Calculations on ordered ZnTe0.5Se0.5 (P-4m2) with r2SCAN+rVV10 yield a volume of 25.2 Å³/atom.
Calculations on BiAlCdTe (Pmn2_1) with r2SCAN+rVV10 yield a volume of 33.0 Å³/atom.
Calculations on Ba5Ga6O14 (Cmc21) with r2SCAN+rVV10 yield a volume of 16.0 Å³/atom.
With r2SCAN+rVV10, we obtain for InY4Te3 (Cmmm) a volume of 29.5 Å³/atom.
Experimentally, SnRh2 (Pnma) has a volume of 15.94 Å³/atom (diffraction). With vdW-DF3-opt2, we obtain for SnRh2 (Pnma) a volume of 15.8 Å³/atom.
Calculations on GaRh4Mg2Ge (P4/mmm) with r²SCAN yield a volume of 13.8 Å³/atom.
With r2SCAN+rVV10, we obtain for ZnCd2Se3 (Cmc2_1) a volume of 26.3 Å³/atom.
Calculations on HgBa (Pm-3m) with r²SCAN yield a volume of 36.1 Å³/atom.
Experimentally, SrBe2N2 (I4/mcm) has a volume of 11.93 Å³/atom (diffraction). Calculations on SrBe2N2 (I4/mcm) with r²SCAN yield a volume of 11.8 Å³/atom.
Calculations on La3CaSi8 (P-4m2) with r²SCAN yield a volume of 21.6 Å³/atom.
When Ca3UO6 (P21) is measured, the volume is 14.16 Å³/atom (diffraction). With HSE06, we obtain for Ca3UO6 (tricalcium uranate) (P2_1/c) a volume of 14.1 Å³/atom.
Calculations on Ti3Ge2 (P4/mbm) with GGA-PBEsol yield a volume of 15.6 Å³/atom.
Calculations on Ni3InH (Pm-3m) with r²SCAN yield a volume of 10.4 Å³/atom.
As measured, InNd3N (Pm-3m) has a volume of 24.70 Å³/atom (diffraction). Calculations on inverse perovskite InNd3N with r²SCAN yield a volume of 25.4 Å³/atom.
Experimentally, Mg2GeO4 (Fd-3m) has a volume of 10.01 Å³/atom (diffraction). Calculations on Mg2GeO4 (Pnma) with r²SCAN yield a volume of 10.9 Å³/atom.
Measurements on BeK4P2 (R-3m) find a volume of 32.36 Å³/atom (diffraction). With r²SCAN, we obtain for BeK4P2 (R-3m) a volume of 32.2 Å³/atom.
With HSE06, we obtain for pyrochlore V2Dy2O7 a volume of 11.2 Å³/atom.
With r²SCAN, we obtain for Bi6Ba6O17 (Immm) a volume of 17.3 Å³/atom.
Calculations on Ga8Se (I4/mmm) with r²SCAN yield a volume of 18.9 Å³/atom.
With r²SCAN, we obtain for WC-type hafnium monosulfide a volume of 17.1 Å³/atom.
With r2SCANh, we obtain for wurtz-stannite CdAg2GeS4 a volume of 23.0 Å³/atom.
Calculations on Y2MgNi2 (P4/mbm) with r²SCAN yield a volume of 20.2 Å³/atom.
With r²SCAN, we obtain for Cd2Si2AsP3 (C2) a volume of 21.9 Å³/atom.
With r²SCAN, we obtain for Hf5Al3N (P63/mcm) a volume of 17.6 Å³/atom.